According to DFT-r2SCAN, Ca₂H(BH₄)₃ (P1) has an energy of formation of -0.40 eV per atom.
According to r2SCAN+U, Cs₂NiPdF₆ (P4/mmm) has a density of 5.76 g/cm³ and an energy above competing phases of 32 meV/atom.
According to r2SCAN+rVV10, RbMgAs (P6₃/mmc) has a volume of 31.4 Å³ per atom.
At the DFT-r2SCAN level, Cu3ScAl4O12 (Im-3) shows a calculated band gap of 1.55 eV.
At the DFT-r2SCAN level, caesium trivanadate (Cm) (no spin) shows a calculated least direct gap of 1.62 eV.
At the DFT-r2SCAN level, Ba₃In₂Sn₂ (P4₂/mnm) shows a density of 5.35 g/cm³, an energy above competing phases of 58 meV/atom, a cohesive energy of 3.20 eV/atom and a states at Fermi level of 0.58 per eV per atom.
According to DFT-PBE, KFe2F7 (Immm) has a density of 3.07 g/cm³, an energy above competing phases of 1 meV/atom and a cohesive energy of 4.24 eV/atom.
According to r2SCAN+U, NiMnO3 (R3c) has a largest atomic moment of 2.62 μB, a magnetisation of 0.25 T and a lead of parallel spins over the best other order of -33 meV per magnetic atom. In the lab, NiMnO3 (R-3) shows an ordered moment of 2.2 μB (for Mn, neutron diffraction). In the lab, NiMnO3 (ilmenite, R-3) shows a saturation magnetisation of 0.126 T (298 K).
According to r2SCAN+U, perovskite rubidium manganese trifluoride has a net moment of 0.00 μB per atom.
At the DFT-HSE06 level, Ba₃IrSi₃N₃ (P6₃/m) shows a calculated band gap of 0.71 eV.
At the DFT-PBE level, NbCoAs (Pnma) shows a bulk modulus of 207 GPa.
According to DFT-HSE06, La₄O₅Te (I-4) has a calculated least direct gap of 3.07 eV.
At the r2SCAN+U level, MgFeMo₂O₈ (C2/c) shows a volume of 11.0 Å³ per atom.
At the r2SCAN+U level, MnTaNbO₆ (P4₂nm) shows a largest atomic moment of 4.18 μB, a magnetisation of 0.00 T and a lead of parallel spins over the best other order of -6 meV per magnetic atom.
According to r2SCAN+U, Ba₂BiCoO₆ (C2) has a density of 7.06 g/cm³ and an energy above competing phases of 70 meV/atom.
At the DFT-HSE06 level, half-Heusler LiBeAs shows an energy of formation of -0.50 eV per atom.
At the DFT-r2SCAN level, EuSiF₆ (R-3m) shows a volume of 11.7 Å³ per atom.
According to DFT-PBE, La₄O₅Se (C2/m) has an energy of formation of -3.15 eV per atom.
According to DFT-r2SCAN, KCaO3(O2)2 (C2) has a net moment of 0.11 μB per atom.
At the DFT-r2SCAN level, NaBH4 (R3m) shows a net moment of 0.00 μB per atom.
At the DFT-r2SCAN level, YZrO₂N (R3m) shows a density of 5.32 g/cm³, an energy above competing phases of 51 meV/atom and a cohesive energy of 7.17 eV/atom.
At the r2SCAN+rVV10 level, AgAuIn₂Te₄ (P2₁) shows a volume of 33.1 Å³ per atom.
According to r2SCAN+D4, Pt3S2Cl2 (Immm) has an energy of formation of -0.60 eV per atom.
At the DFT-PBEsol level, CuNiO(PO₄) (C2/m) (compare: mixture) shows a volume in PBEsol of 11.11 Å³ per atom, a formation energy in PBEsol of -1.348 eV per atom and a largest moment on an atom in PBEsol of 0.82 μB.
At the DFT-PBE level, CsCr2NSe2 (Pmm2) shows a density of 5.40 g/cm³, an energy above competing phases of 50 meV/atom and a cohesive energy of 3.89 eV/atom.
At the DFT-PBE level, ZrTa₂V₆ (P-3m1) shows a volume of 15.6 Å³ per atom.
According to DFT-r2SCAN, CeAuSb (P63/mmc) has a largest atomic moment of 1.07 μB and a size of the spin polarisation at Fermi level of 0.0 %.
According to DFT-r2SCAN, AcMoO₃ (R-3c) has a largest atomic moment of 1.46 μB, a magnetisation of 0.00 T and a lead of parallel spins over the best other order of -270 meV per magnetic atom.
At the DFT-r2SCAN level, CuZnO₂ (P-4m2) shows a density of 5.88 g/cm³.
According to DFT-r2SCAN, Ir2CoGe (I4/mmm) has a largest atomic moment of 1.88 μB, a magnetisation of 0.48 T, a size of the spin polarisation at Fermi level of 7 % and a lead of parallel spins over the best other order of 48 meV per magnetic atom.
According to DFT-r2SCAN, Ba₂ScRuO₆ (I4/mmm) has a largest atomic moment of 1.46 μB, a magnetisation of 0.00 T and a lead of parallel spins over the best other order of -92 meV per magnetic atom. When Ba2ScRuO6 (Fm-3m) is measured, the ordered moment is 2.04 μB (for Ru, 3 K, neutron powder diffraction).
At the DFT-PBE level, LuB₂C₂ (P4/mbm) shows an energy of formation of -0.39 eV per atom.